hexagonal aluminum vanadium telluride AlVTe4 (No. 187) by vdW-DF-cx (remark: doubtful: it includes the strain energy of another functional's geometry) => energy of formation -0.2 eV/atom
3R-tungsten disulfide (No. 160) by GW (G0W0@PBE) => theoretical band gap 1.4 eV; vs measured: optical gap 2.07 eV (3R)
rhombohedral manganese zinc selenide MnZn4Se5 (No. 160) by LAK => hole mass (harmonic mean over directions) 0.527 m_e, largest spin moment on one atom 4.402 μB
SnSiO4 (Pmma) by r2SCAN => volume 22 Å³/atom
tetragonal potassium niobium oxide K3NbO8 (No. 121) by MACE-MPA-0 (machine-learned potential) => volume 16 Å³/atom
tetragonal I2 K2 Li2 O1 (No. 139) by PBEsol => density 2.994 g/cm³, mean distance to the nearest neighbour 2.306 Å, lattice constant a 5.506 Å, lattice constant c 13.24 Å, mean distance from the K site to its 2 nearest neighbours 2.753 Å
monoclinic scandium indium aluminum nitride Sc3In3AlN7 (No. 8) by PBEsol => theoretical band gap 1.3 eV
fcc Ir (Fm-3m), at 5 GPa by PBE => volume 14 Å³/atom; vs measured: Ir (Fm-3m) at ambient pressure: volume 14.15 Å³/atom (diffraction)
AgP2 (P21/c) by PBE => lattice constant a 6.241 Å, lattice constant b 5.116 Å, lattice constant c 7.892 Å, density 4.873 g/cm³, mean distance to the nearest neighbour 2.311 Å, β of the conventional cell 113.3 °; vs measured: a = 6.217, b = 5.059, c = 7.806 Å (on the paper's own axes), density 5.01 g/cm³
NiAs-type MoN (P63/mmc) by optB86b-vdW => density of states within about 0.2 eV of the Fermi level 0.831 states/eV per atom, mean Fermi velocity 3.520 10⁵ m/s
monoclinic GST (No. 8), +2.4% uniaxial strain along [010] by PBEsol => longest distance from Ge to its first shell of neighbours 3.228 Å, mean transverse strain -0.101 %
HfSn3Te8 (P2/m) by PBE+D3(BJ) => mean distance from the Te site to its 3 nearest neighbours 2.966 Å
trigonal Ge1 O8 Si2 Sn1 (No. 143) by MACE-MPA-0 (machine-learned potential) => volume 18 Å³/atom
AcH2 (Fm-3m), -1.5% uniaxial strain along [111] by r2SCAN+rVV10 => density of states within about 0.2 eV of the Fermi level 0.284 states/eV per atom, mean Fermi velocity 6.024 10⁵ m/s, energy relative to the unstrained cell 1.456 meV/atom, uniaxial stress, positive in tension -1.780 GPa
rhombohedral lithium bismuthate (No. 148) by PBEsol => energy relative to the R3c order 29.92 meV/atom
tetragonal strontium zirconium manganese oxide Sr2ZrMnO6 (No. 123) by r2SCAN (remark: not the ground state; doubtful) => mean electron mass 0.26 m_e
InAlO3 (P63/mmc), +0.75% biaxial strain in the (0001) plane by PBE => theoretical band gap 2.3 eV
YTaO4 (P-4m2) by GW (G0W0@PBE) => theoretical band gap 3.8 eV; vs measured: YTaO4 (phase not stated): optical gap 5.1 eV (absorbance spectrum)
monoclinic sodium lithium niobium oxide NaLiNbO2 (No. 8), on the lattice of NaLiVO2 by PBE => mean distance to the nearest neighbour 2.113 Å, mean distance from the Nb site to its 6 nearest neighbours 2.210 Å
SnPb6SeTe6 (R3m) by PBE (remark: doubtful) => mean electron mass 0.14 m_e
tetragonal zirconium titanium oxide Zr3TiO8 (No. 115) by PBEsol => energy of formation -3.4 eV/atom
WMoTe4 (Cm), at 1 GPa by LDA => volume 24 Å³/atom
CdZn (P-6m2) by PW91 => volume 19 Å³/atom
monoclinic Pb5 S4 Se2 Sn1 (No. 12), +3% uniaxial strain along [010], other dimensions held by PBE (remark: doubtful: the gap is so narrow that the bands may be inverted) => hole mass (harmonic mean over directions) 0.141 m_e